tetragonal Mo<sub>8</sub>W in I4/mmm, +3.6% (100) biaxial strain, out-of-plane dimension fixed / r2SCAN+SOC / calculated electronic band gap: 0.00 eV
orthorhombic ordered NbW<sub>0.5</sub>Mo<sub>0.5</sub> in Cmm2 / r2SCAN / electron-phonon coupling parameter: 0.368 / electronic MFP λ<sub>e</sub> (T = 300 K): 10.70 nm
trigonal ordered Zr<sub>0.5</sub>Ti<sub>0.5</sub>SeTe in P3m1 / HSE06+D3(BJ) / bulk modulus B: 40 GPa
hexagonal AgZnSr in P-6m2, lattice fixed to that of SrAuAg / r2SCAN / density of states N(E) averaged over approximately E<sub>F</sub> ± 0.2 eV: 0.615 states/eV per atom / ħω_p (directional average): 5.366 eV / free-carrier plasma energy in the ab plane: 5.838 eV / c-axis Drude plasma frequency: 4.268 eV / orientationally averaged ρλ figure of merit: 14.64 10⁻¹⁶ Ω m² / ab-plane ρ × λ: 12.56 10⁻¹⁶ Ω m²
Sc2CuGa3 in Pmm2 / PBEsol / density of states N(E) averaged over approximately E<sub>F</sub> ± 0.4 eV: 0.539 states/eV per atom
rutile-type RuO<sub>2</sub>, uniaxial strain ∥ [100]: +1% / HSE06 / calculated electronic band gap: 0.00 eV; vs experiment: unstrained RuO2 (P42/mnm): band gap 0 eV (a metal, no gap)
orthorhombic Nb<sub>2</sub>TaN<sub>5</sub> in Cmc2<sub>1</sub> / PBEsol / unit-cell edge length a: 3.872 Å / b-axis length: 10.23 Å / cell length c: 10.23 Å / ρ: 7.160 g/cc / mean nearest-neighbor separation: 1.990 Å
SrIn2P2 in P63/mmc / SCAN+rVV10 / atomic volume: 25.9 Å3/atom; vs experiment: volume 25.86 Å³/atom (90 K, diffraction)
TaVIr6Al4 in I4/mmm, -1.2% uniaxial strain along [001] / rMS-RPBEl / atomic volume: 13.8 Å3/atom
orthorhombic BiAsS<sub>3</sub> in Pmn2<sub>1</sub> / PET-OMAD-S+D3(BJ) (machine-learned potential) / atomic volume: 21.3 Å3/atom
chalcopyrite MgSiAs2 in I-42d, +3.6% shear strain between [001] and [100] / r2SCAN / E(ε) − E(0): 4.499 meV/atom / shear stress: 1.714 GPa
Zn4Cu4As3P in I4mm / LDA (remark: doubtful: it includes the strain energy of another functional's geometry) / ΔH<sub>f</sub>: -0.03 eV/atom
tetragonal RuTiSr<sub>2</sub>O<sub>6</sub> in I4/m, P = 20 GPa / HSE06 / calculated electronic band gap: 0.00 eV
zinc-blende AlSb, (001) in-plane biaxial strain of -1.2% / PBEsol (remark: without LO-TO splitting) / top zone-centre optical mode: 318 1/cm; vs experiment: unstrained AlSb (F-43m): highest zone-centre phonon 319 cm⁻¹ (infrared reststrahlen reflectivity)
hexagonal Al<sub>2</sub>GaLa<sub>2</sub>Ge in P-6m2, +1% (0001) biaxial strain, out-of-plane dimension fixed / SevenNet-0 (machine-learned potential) / E(ε) − E(0): 2.555 meV/atom / average in-plane stress (tensile positive): 1.633 GPa
TaNb2Ru3Ni3Cu3 in P-1 / r2SCAN / ΔH<sub>f</sub>: -0.19 eV/atom
orthorhombic ordered AlP<sub>0.5</sub>As<sub>0.25</sub>Sb<sub>0.25</sub> in Amm2, (001) in-plane biaxial strain of -1.5% / r2SCAN / distance from As to its farthest first-shell neighbor: 2.474 Å / strain perpendicular to the (001) plane: 1.402 %
orthorhombic ordered CaMgAu<sub>2</sub>Al<sub>0.5</sub>Ga<sub>0.5</sub> in C222, (010) in-plane biaxial strain of -1.5% / r2SCAN / distance from Al to its farthest first-shell neighbor: 2.917 Å / strain perpendicular to the (010) plane: 1.614 %
monoclinic ordered Cs<sub>0.2</sub>Rb<sub>0.2</sub>Li<sub>0.6</sub>Br in Cm / WC (remark: without LO-TO splitting) / top zone-centre optical mode: 356 1/cm
NaLaHf2O6 in R3 / SevenNet-l3i5 (machine-learned potential) / stiffness matrix element C44: 61.18 GPa / Poisson's ratio from the Hill-averaged bulk and shear moduli: 0.294 / aggregate compressional wave velocity V<sub>P</sub>: 5.548 km s⁻¹ / isotropic aggregate V<sub>S</sub>: 2.997 km s⁻¹ / elastic Debye temperature θ<sub>D</sub>: 418.0 K
wurtzite BP, uniaxial strain ∥ [0001]: -2.4% / MACE-MPA-0 (machine-learned potential) / E(ε) − E(0): 7.497 meV/atom / σ (uniaxial, tension positive): -8.514 GPa
orthorhombic ZnBaO<sub>2</sub> in Cmcm, (001) in-plane biaxial strain of -1.5% / LDA / atomic volume: 14.4 Å3/atom; vs experiment: unstrained ZnBaO2 (P3121): volume 16.84 Å³/atom (diffraction)
orthorhombic AlRu<sub>2</sub>Sc<sub>2</sub> in Immm / WC / density of states N(E) averaged over approximately E<sub>F</sub> ± 0.2 eV: 0.687 states/eV per atom
trigonal CdSr<sub>2</sub>O<sub>3</sub> in P-3m1 / DD-r2SCANH / calculated electronic band gap: 4.70 eV